Measurements on FeVO4 (P-1) find an ordered moment of 4.51 μB (for Fe, the largest of three sites, along the ellipse's major axis, at 2 K, by neutron diffraction). r2SCAN predicts that wolframite-type iron orthovanadate has a largest local moment of 3.74 μB, a net magnetization of 0.00 T and a magnetic energy difference ΔE = E_other − E_FM (lowest-energy other order) of -49 meV per magnetic atom.